In experiments on unstrained CdSe (P63mc), the volume is 28.05 Å³/atom (diffraction). According to r2SCAN meta-GGA, zinc-blende CdSe (space group F-43m) (-3% biaxial strain in the (111) plane) has a volume of 27.9 Å³/atom.